- ordered Mg0.5Zn0.5O (Pmn2_1), +1% biaxial strain parallel to (001): HSE06@PBE calculated lowest direct bandgap 3.660 eV; vs observed: Mg0.5Zn0.5O (alloy, P63mc): band gap = 4.5 eV (film)
- ordered W0.5Mo0.5S2, two-dimensional crystal: HSEsol calculated lowest direct bandgap 2.233 eV
- Sc2GaN3 (P-3m1), -1.2% biaxial strain in the (0001) plane: PBEsol0 calculated lowest direct bandgap 3.747 eV
- SnSiC2 (P3m1): DFT-LDA calculated lowest direct bandgap 2.631 eV
- zirconium(IV) silicate (P-3m1): PBE0 calculated lowest direct bandgap 6.215 eV
- bismuth sulphide, two-dimensional crystal: HSE06@PBE calculated lowest direct bandgap 2.037 eV
- VNbTa2O10 (Pm), at 4.5 GPa: r2SCAN meta-GGA calculated lowest direct bandgap 1.937 eV
- tin(II) oxide, two-dimensional crystal: rSCAN (remark: doubtful: it relaxed to a cell whose proportions differ from the given one's by over 8%) calculated lowest direct bandgap 3.062 eV
- Mo4Se5Te3 (P3m1): HSE06@PBE calculated lowest direct bandgap 1.476 eV
- GaSe (C2/m): optB88-vdW calculated lowest direct bandgap 1.191 eV; vs observed: GaSe (phase not stated): smallest direct gap = 2.11 eV (77 K, at zone centre, electroreflectance)
- HfSSe, sheet, +0.8% biaxial strain in its plane: HSE06@PBE calculated lowest direct bandgap 2.625 eV
- SnGeSeTe (Pmc2_1), +1% biaxial strain parallel to (100): rev-vdW-DF2 calculated lowest direct bandgap 0.415 eV
- PbAu2S3 (Cc), +1% [010] uniaxial strain: HSE06@PBE calculated lowest direct bandgap 0.814 eV
- In4Al4As7Sb (Pm), +1% biaxial strain in the (001) plane, other dimensions held: HSE06@PBE calculated lowest direct bandgap 0.795 eV
- willemite-II trisilicon tetranitride, ε_biax = +2.4% in the (111) plane, all other strains zero: PBE0@PBE calculated lowest direct bandgap 6.018 eV; vs observed: unstrained Si3N4 (c (cubic), Fd-3m): band gap = 4.8 eV
- Al3Ga2ScN6 (Cm): revTPSS calculated lowest direct bandgap 3.127 eV
- SnSiS2Se2, two-dimensional crystal: r2SCAN meta-GGA calculated lowest direct bandgap 1.064 eV
- ordered Si0.5Ge0.5 (Pmma), +0.5% biaxial strain parallel to (001): HSE06@PBE calculated lowest direct bandgap 1.155 eV
- ilmenite potassium metaantimonate, +2.25% [0001]/[11-20] shear strain: HSE06+D3(BJ)-ATM calculated lowest direct bandgap 4.399 eV
- GeBi2Sb2Se7 (P3m1), +3% [1-100]/[0001] shear strain: PBE0@PBE (remark: doubtful: the step to a band edge, which was taken from another method's bands, may not hold here) calculated lowest direct bandgap 0.725 eV
- ZnSc2SiO6 (P2_1/c): WC calculated lowest direct bandgap 4.341 eV
- h-boron nitride (P6_3/mmc): GW (G₀W₀@PBE) calculated lowest direct bandgap 5.140 eV; vs observed: BN (hexagonal (h-BN), P63/mmc): smallest direct gap = 6.45 eV (film, doped, 300 K, photocurrent excitation spectroscopy)
- ferroelectric orthorhombic hafnium(IV) oxide: GLLB-SC calculated lowest direct bandgap 7.703 eV; vs observed: HfO2 (monoclinic, P21/c): smallest direct gap = 5.61 eV (powder, 300 K, diffuse reflectance)
- SnO2 (P6222): WC calculated lowest direct bandgap 2.041 eV; vs observed: SnO2 (rutile, P42/mnm): band gap = 3.62 eV (298 K)